Simulation summary

## NbTaB2 (P21/m), ordered P21/m structure with 60% unlike-atom pairs
GGA-PBEsol results
N(E) within ~0.4 eV of E_F: 0.219 states/eV per atom
energy difference ΔE with respect to the Amm2 ordered configuration: 0.840 meV/atom

## Ni3CoSi8 (R-3m)
LAK results
N(E) within ~0.4 eV of E_F: 0.188 states/eV per atom

## In8CuAg3 (C222)
r²SCAN results
N(E) within ~0.4 eV of E_F: 0.351 states/eV per atom

## MoW3Si8 (P2/m), ε_biax = -3% in the (010) plane
GGA-PBEsol results
N(E) within ~0.4 eV of E_F: 0.103 states/eV per atom
ΔE vs. the undeformed cell: 49.15 meV/atom
average in-plane stress (tensile positive): -21.06 GPa

## Rh2La3 (R-3)
WC results
N(E) within ~0.4 eV of E_F: 0.836 states/eV per atom

## IrCoRu2Si8 (R3m), at a pressure of 12 GPa
GGA-PBE results
N(E) within ~0.4 eV of E_F: 0.371 states/eV per atom

## Al2Ga4N5Sb (P3m1)
GGA-PBEsol results
N(E) within ~0.4 eV of E_F: 0.098 states/eV per atom

## Sn3Cu5Au4 (P3m1)
DFT-LDA results
N(E) within ~0.4 eV of E_F: 0.257 states/eV per atom

## TiMo5N6 (P-3m1)
GGA-PBEsol results
N(E) within ~0.4 eV of E_F: 0.639 states/eV per atom

## Fe2CrB3 (Amm2)
GGA-PBE results
N(E) within ~0.4 eV of E_F: 0.660 states/eV per atom
spin polarisation in the vicinity of the Fermi level: -17.19 %
maximum local spin moment: 1.643 μ_B

## Nb5ZrN6 (R32)
optB88-vdW results
remark: doubtful: the average over energy may be far from the value at the Fermi level itself, and can even change the other way
N(E) within ~0.4 eV of E_F: 0.287 states/eV per atom

## ZrHf6N7 (C2/m)
LAK results
N(E) within ~0.4 eV of E_F: 0.296 states/eV per atom

## TiNb3C2N2 (P3m1), -0.5% biaxial strain in the (0001) plane
r²SCAN results
N(E) within ~0.4 eV of E_F: 0.470 states/eV per atom
ΔE vs. the undeformed cell: 1.210 meV/atom
average in-plane stress (tensile positive): -3.375 GPa

## NbTa2HfO8 (Imm2), ε_[010] = -2%, uniaxial
GGA-PBEsol results
N(E) within ~0.4 eV of E_F: 0.383 states/eV per atom
ΔE vs. the undeformed cell: 5.629 meV/atom
applied uniaxial stress (σ > 0 for tension): -7.516 GPa

## Re3NbS4Se4 (P3m1)
GGA-PBE results
N(E) within ~0.4 eV of E_F: 0.738 states/eV per atom

## NaSbSTe (Pmm2)
GGA-PBE results
N(E) within ~0.4 eV of E_F: 0.220 states/eV per atom

## W3N8 (Cmmm)
GGA-PBE results
N(E) within ~0.4 eV of E_F: 0.771 states/eV per atom

## Nb2WMoS8 (Cm), -3.6% biaxial strain in the (100) plane
PBE+D3(BJ) results
remark: doubtful
N(E) within ~0.4 eV of E_F: 0.447 states/eV per atom

## CuCoTe4 (P21/c), ε_biax = +3% in the (001) plane
GGA-PBE results
N(E) within ~0.4 eV of E_F: 0.433 states/eV per atom

## Ni7PtSi8 (Cm), at a pressure of 2.5 GPa
rev-vdW-DF2 results
N(E) within ~0.4 eV of E_F: 0.284 states/eV per atom

## Ga2NAs (Cm), +1% biaxial strain in the (001) plane, other dimensions held
GGA-PBEsol results
N(E) within ~0.4 eV of E_F: 0.085 states/eV per atom
ΔE vs. the undeformed cell: 2.251 meV/atom
average in-plane stress (tensile positive): 2.205 GPa

## Cr4ZrHfN6 (P3m1), in the unit cell of HfZrTi4N6
RPBE results
remark: doubtful
N(E) within ~0.4 eV of E_F: 0.837 states/eV per atom

## Ga2NSb (P3m1)
DFT-LDA results
N(E) within ~0.4 eV of E_F: 0.322 states/eV per atom

## Ga6NP3Sb2 (P3m1)
MS2 results
remark: doubtful
N(E) within ~0.4 eV of E_F: 0.068 states/eV per atom

## cubic PdSe2
r²SCAN+rVV10 results
N(E) within ~0.4 eV of E_F: 0.574 states/eV per atom

## Pt3Fe (P4/mmm), +3.6% biaxial strain in the (001) plane, other dimensions held
GGA-PBE results
N(E) within ~0.4 eV of E_F: 1.056 states/eV per atom
maximum local spin moment: 3.375 μ_B
ΔE vs. the undeformed cell: 52.43 meV/atom
average in-plane stress (tensile positive): 14.19 GPa
lab value: unstrained Pt3Fe (Pm-3m): ordered moment 3.3 μB (for Fe, neutron diffraction)

## Ga4Ta2ScYAs4 (C222), ε_[100] = -1%, uniaxial
r²SCAN results
N(E) within ~0.4 eV of E_F: 0.386 states/eV per atom

## SrYCoO4 (I4mm)
DFT-LDA results
N(E) within ~0.4 eV of E_F: 0.366 states/eV per atom

## HfNbV2O8 (C2/m), spins alternating (110) planes
GGA-PBE results
remark: doubtful
N(E) within ~0.4 eV of E_F: 0.566 states/eV per atom
spin polarisation in the vicinity of the Fermi level: 5.74 %

## AlIn2PSb2 (C2/m), at a pressure of 2 GPa
GGA-PBE results
N(E) within ~0.4 eV of E_F: 0.304 states/eV per atom

## Ta3Pt2Nb (Pmc21)
GGA-PBE results
N(E) within ~0.4 eV of E_F: 0.714 states/eV per atom

## AlGa2Fe9 (I4/mmm)
vdW-DF-cx results
N(E) within ~0.4 eV of E_F: 0.947 states/eV per atom
spin polarisation in the vicinity of the Fermi level: -39.21 %
maximum local spin moment: 2.403 μ_B